Computed values

SrCd2YTe4 [P2/m] / r²SCAN / theoretical density: 5.881 g/cc / mean distance to the closest neighbouring atom: 3.125 Å / a: 7.775 Å / cell length b: 4.411 Å / lattice parameter c: 7.961 Å / lattice parameter β (conventional cell): 109.5 deg
Ca<sub>4</sub>PbO<sub>5</sub> [I4] / GGA-PBEsol / theoretical density: 5.154 g/cc / mean distance to the closest neighbouring atom: 2.337 Å / a: 7.692 Å / lattice parameter c: 4.874 Å / Ca-site bond length averaged over the 6 nearest neighbours: 2.414 Å
TiCo<sub>5</sub> [F-43m] / r²SCAN (remark: doubtful) / theoretical density: 8.030 g/cc / mean distance to the closest neighbouring atom: 2.452 Å / a: 6.568 Å / Ti-site bond length averaged over the 16 nearest neighbours: 2.754 Å
Nb2Ga3 [Cmcm] / GGA-PBEsol / theoretical density: 8.147 g/cc / mean distance to the closest neighbouring atom: 2.518 Å / a: 3.327 Å / cell length b: 24.42 Å / lattice parameter c: 3.963 Å / average distance from the Nb site to its first coordination shell: 2.878 Å
MgV<sub>2</sub>O<sub>5</sub> [Cmcm] / r²SCAN / theoretical density: 3.881 g/cc / mean distance to the closest neighbouring atom: 1.847 Å / a: 3.767 Å / cell length b: 9.466 Å / lattice parameter c: 9.896 Å / V-site bond length averaged over the 5 nearest neighbours: 1.931 Å [experiment: a = 3.692 Å (X-ray diffraction, on the paper's own axes)]
Ca2IrInO6 [C2/m] / GGA-PBEsol / theoretical density: 6.492 g/cc / mean distance to the closest neighbouring atom: 2.052 Å / a: 9.525 Å / cell length b: 5.583 Å / lattice parameter c: 5.612 Å / lattice parameter β (conventional cell): 124.1 deg
Ru<sub>3</sub>MoN<sub>2</sub> [P3m1] / r²SCAN / theoretical density: 10.50 g/cc / mean distance to the closest neighbouring atom: 2.118 Å / a: 2.764 Å / lattice parameter c: 10.20 Å / Ru-site bond length averaged over the 3 nearest neighbours: 2.117 Å
Zn2SSe [P-4m2] / GGA-PBEsol / theoretical density: 4.829 g/cc / mean distance to the closest neighbouring atom: 2.361 Å / a: 3.889 Å / lattice parameter c: 5.498 Å / minimum distance from Zn to any other atom: 2.339 Å
Hf<sub>2</sub>TiPd<sub>4</sub>P<sub>4</sub> [Pm] / r²SCAN / theoretical density: 8.958 g/cc / mean distance to the closest neighbouring atom: 2.449 Å / a: 6.364 Å / cell length b: 3.746 Å / lattice parameter c: 7.424 Å / lattice parameter β (conventional cell): 91.12 deg
Ni<sub>2</sub>AuCuIn<sub>8</sub> [P422] / r²SCAN / theoretical density: 9.184 g/cc / mean distance to the closest neighbouring atom: 2.690 Å / a: 6.677 Å / lattice parameter c: 5.258 Å / Au-site bond length averaged over the 10 nearest neighbours: 2.878 Å
CaMg<sub>2</sub>Hf<sub>9</sub>P<sub>3</sub> [P-3m1] / r²SCAN / theoretical density: 8.622 g/cc / mean distance to the closest neighbouring atom: 2.623 Å / a: 6.879 Å / lattice parameter c: 8.402 Å / P-site bond length averaged over the 6 nearest neighbours: 2.433 Å
CaCoNiPb<sub>2</sub> [P4<sub>2</sub>/mmc] / r²SCAN / theoretical density: 8.498 g/cc / mean distance to the closest neighbouring atom: 2.760 Å / a: 4.443 Å / lattice parameter c: 11.33 Å / Pb-site bond length averaged over the 5 nearest neighbours: 2.672 Å